Calculated properties

| formula | symmetry | experiment | functional | result |
|---|---|---|---|---|
| BiO2 | P2/c, no. 13 | BiO2 (P21/m): volume 23.80 Å³/atom (298 K, diffraction) | r2SCAN+D4 | mean atomic volume 14.4 Å^3/atom |
| Si3P5H7 | P1, no. 1 | - | r2SCAN meta-GGA | E_form -0.06 eV per atom |